Crystal & Symmetry & Case & Theory & Mean atomic volume [Å³/atom] & measured \\
\hline
Al$_5$As$_3$In$_2$P$_4$ & R3m & - & HSE06 & 23 & - \\
FeMn$_2$Ni & Pmm2 & at 6 GPa & SG4 & 10 & - \\
Zr6Ta3Ir2Rh & Cmmm & - & HSE06 & 19 & - \\
Ga$_2$Ir$_3$Sr & P6/mmm & - & r2SCAN & 18 & - \\
BaSi2 & P4332 & +1% uniaxial strain along [001] & SevenNet-l3i5 (machine-learned potential) & 26 & unstrained BaSi2 (P-3m1): volume = 25.20 Å³/atom (diffraction) \\
BaCu$_2$LaSn$_2$ & P$\bar{3}$m1 & - & PBEsol & 26 & - \\
PdPtW & Cmcm & +2.4% biaxial strain in the (100) plane & PBEsol & 15 & - \\
Na2Pd3O4 & Immm & +1% uniaxial strain along [001] & PBEsol & 12 & - \\